DFT results

We ran MACE-MPA-0 (machine-learned potential) on the In_{P} (q = 0) defect in Pt5InP (No. 123) (28-atom cell, from the pure elements) and found that its E_f is 2.02 eV. We ran PBEsol on the C_{i} (q = 0) defect in Ni2CuInSb (No. 156) (30-atom cell) and found that its DOS within ~0.4 eV of EF is 0.354 states/eV per atom. We ran PBE+D3(BJ) on a sheet of NbSTe (R3m) (4 layers) and found that its DOS within ~0.2 eV of EF is 1.005 states/eV per atom. We ran PBEsol on the (101) facet of HfWO4 (No. 123) (8.6 Å film) and found that its γ_surf is 1.07 J/m^2. We ran HSE06 on the (0001) facet of hexagonal lanthanum(III) chloride (6.5 Å film) and found that its theoretical bandgap energy is 5.43 eV. Experiment gives bulk LaCl3 (P63/m) a band gap of 7.0 eV. We ran r2SCAN on the (10-10) facet of ZrTa2C3 (No. 164) (11.0 Å film) and found that its DOS within ~0.2 eV of EF is 0.257 states/eV per atom. We ran LDA on the Se_{Ga} (q = 0) defect (site 2 of 2) in 3R-gallium(II) selenide (28-atom cell) and found that its total magnetic moment per cell is 0.999 μ_B and its maximum spin magnetic moment on a single atom is 0.367 μ_B. We ran r2SCAN on the V_{Ge} (q = 0) defect (site 1 of 4) in Sn5Ge7 (No. 5) (24-atom cell) and found that its theoretical energy gap between occupied and unoccupied states is 0.000 eV. When In3AsSb2 (No. 164) is calculated with SevenNet-0 (machine-learned potential), the E_form is -0.03 eV per atom. We ran PBEsol on the (101) facet of MoNi (No. 129) (10.9 Å film) and found that its work function is 4.93 eV. When grossite (CA2) is calculated with PBE, the density ρ is 2.816 g/cm3, the mean nearest-neighbor separation is 1.812 Å, the a-axis length is 12.97 Å, the b lattice parameter is 8.962 Å, the c is 5.494 Å and the conventional-cell β is 106.2 °. Measurements on it find a density of 2.92 g/cm³ (monoclinic) and a = 12.886, b = 8.883, c = 5.442 Å (295 K, powder X-ray diffraction, on the paper's own axes). When the (100) facet of Li3SbO4 (lithium orthoantimonate) (No. 139) (10.4 Å film) is calculated with PBE+D3(BJ), the theoretical bandgap energy is 1.78 eV. When RuPdZnPb (P4mm) is calculated with MACE-MPA-0 (machine-learned potential), the Hill shear modulus is 27.14 GPa, the E_VRH is 75.24 GPa, the elastic modulus C11 is 145.2 GPa, the elastic modulus C12 is 97.77 GPa, the elastic modulus C13 is 98.19 GPa and the elastic modulus C33 is 120.2 GPa. We ran LDA on a nanosheet of HfNI (hafnium nitride iodide) (No. 166) (2 layers) and found that its theoretical Eg^dir is 2.044 eV. When a nanosheet of Hf2VSe6 (No. 12) (1 layer) is calculated with PBE+D3(BJ), the E_form is -0.96 eV per atom. We ran r2SCAN on the Ta_{Zr} defect in ordered Zr0.4Ti0.6N (No. 166) (1 in 8) and found that its DOS within ~0.4 eV of EF is 0.377 states/eV per atom.